Sc5Ru4Cu (P4/mmm); r2SCAN; formation energy from the elements: -0.5 eV per atom
CaLaPtAu (F-43m); r2SCAN; formation energy from the elements: -1.0 eV per atom
Y<sub>2</sub>CoNi<sub>3</sub>As<sub>4</sub> (P-4m2); r2SCAN; formation energy from the elements: -0.8 eV per atom
Zr<sub>3</sub>Co<sub>2</sub>PtAl<sub>3</sub> (P-62m); r2SCAN; formation energy from the elements: -0.7 eV per atom
K<sub>2</sub>TlAlO<sub>4</sub> (I-4); r2SCAN; formation energy from the elements: -1.9 eV per atom
ErRhIn (P-62m); r2SCAN; formation energy from the elements: -0.9 eV per atom
L12 YPt3 (Pm-3m); r2SCAN; formation energy from the elements: -1.1 eV per atom [measured: formation enthalpy = -347.6 kJ/mol (direct synthesis calorimetry)]
La<sub>2</sub>HBr<sub>3</sub> (C2/m); r²SCAN+rVV10; formation energy from the elements: -1.7 eV per atom
YbPa<sub>3</sub>O<sub>8</sub> (Pm-3m); r2SCAN; formation energy from the elements: -3.9 eV per atom
DyCd (Pm-3m); r2SCAN; formation energy from the elements: -0.4 eV per atom
CoPt6Ga (P4/mmm); r2SCAN; formation energy from the elements: -0.3 eV per atom
Cs<sub>2</sub>KCmI<sub>6</sub> (Fm-3m); r²SCAN+rVV10; formation energy from the elements: -1.7 eV per atom